First-principles data

* FeNiB2(010) (Pmc2_1), 3.9-Å-thick slab: PBE (remark: doubtful) D(E) averaged from about 0.2 eV below to about 0.2 eV above E_F 1.123 states/eV per atom
* beta-tritin tetranitride(0001), 6.9-Å-thick slab: RPBE (remark: doubtful: it includes the strain energy of another functional's geometry) surface energy 1.09 J/m²
* NbIrSi (Pnma): PET-OMat-S (machine-learned potential) cell volume per atom 15.1 Å³/atom [experiment: volume = 14.76 Å³/atom (diffraction)]
* In2Al3Sb5 (Cm), neutral Al_Sb defect (site 5 of 5), 30-atom host supercell, chemical potentials taken from the elemental phases: PET-OMat-S (machine-learned potential) formation energy E_f 2.01 eV